First-principles data

Y6Se9S2 (space group Pm) | r2SCAN | net spin moment: 0.00 μ_B/atom
Sr2CdBeTe4 (space group I-42m) | r2SCAN+rVV10 | net spin moment: 0.00 μ_B/atom
La3Au3As4 (space group I-43d) | r2SCAN+rVV10 | net spin moment: 0.00 μ_B/atom
Cs2Mn4S5 (space group C2/m) | PBE | net spin moment: 0.00 μ_B/atom
Rb$_3$Mn$_2$As$_2$Cl (space group No. 107) | r2SCAN+rVV10 | net spin moment: 0.00 μ_B/atom
tin monophosphide (SnP) (space group No. 194) | optB86b-vdW | net spin moment: 0.00 μ_B/atom
rhombohedral BaTaF7 (space group R3, #146) | PBE | net spin moment: 0.00 μ_B/atom
Bi$_2$CoMnO$_6$ (space group No. 146) | HSE06 | net spin moment: 0.60 μ_B/atom
calcium chloride iodide (CaICl) (space group No. 14) | r2SCAN+rVV10 | net spin moment: 0.00 μ_B/atom
MnZrS$_2$ (space group No. 194) | r2SCAN | net spin moment: 0.00 μ_B/atom
NaRu$_2$As$_2$ (space group No. 139) | r2SCAN+rVV10 | net spin moment: 0.00 μ_B/atom
NaMn$_2$F$_5$ (space group No. 63) | r2SCAN+U | net spin moment: 0.00 μ_B/atom
cesium platinide (Cs$_2$Pt) (space group No. 62) | r2SCAN+rVV10 | net spin moment: 0.00 μ_B/atom
SrMg$_2$Bi$_2$ (space group No. 164) | HSEsol | net spin moment: 0.00 μ_B/atom
LiCa$_6$Al (space group No. 139) | r2SCAN | net spin moment: 0.00 μ_B/atom
β-bismuth(III) oxide | PBE | net spin moment: 0.00 μ_B/atom
LiCrVO$_6$ (space group No. 1) | r2SCAN+U | net spin moment: 0.00 μ_B/atom
Sr$_2$BC$_2$N$_2$(CN) (space group No. 11) | r2SCAN | net spin moment: 0.00 μ_B/atom
NaFeO2 (space group Pna21) | r2SCANh | net spin moment: 0.00 μ_B/atom [expt.: NaFeO2 (R-3m): saturation moment per atom 1.25 μB (in a saturating field, pulsed-field magnetization to 25 T)]
Ga$_2$Cr$_3$O$_8$ (space group No. 12) | HSE06 | net spin moment: 0.00 μ_B/atom
VMoO$_4$F$_2$ (space group No. 2) | r2SCAN+rVV10 | net spin moment: 0.00 μ_B/atom
NaAg$_2$FeF$_6$ (space group No. 225) | r2SCAN+U | net spin moment: 0.00 μ_B/atom
sodium cyanate (NaOCN) (space group No. 43) | PBE | net spin moment: 0.00 μ_B/atom
cubic Rb2CeF6 (space group Fm-3m, #225) | r2SCAN+U | net spin moment: 0.00 μ_B/atom
RbCd(CO3)F (space group P-6m2) | r2SCAN | net spin moment: 0.00 μ_B/atom
CsCdH3 (space group Pnma) | r2SCAN | net spin moment: 0.00 μ_B/atom
Ti$_2$Mo$_2$AlC$_3$ (space group No. 194) | PBE | net spin moment: 0.00 μ_B/atom
LiTl$_2$CoCl$_6$ (space group No. 225) | r2SCAN+rVV10 | net spin moment: 0.00 μ_B/atom
magnesium telluride (MgTe) (space group No. 136) | PBE | net spin moment: 0.00 μ_B/atom
W2Mo3Te6Cl6 (space group P1) | r2SCAN+rVV10 | net spin moment: 0.00 μ_B/atom
CoGeO$_2$(OH)$_2$ (space group No. 43) | r2SCAN+U | net spin moment: 0.00 μ_B/atom
monoclinic Mg2ScRuO6 (space group Pc, #7) | r2SCAN | net spin moment: 0.00 μ_B/atom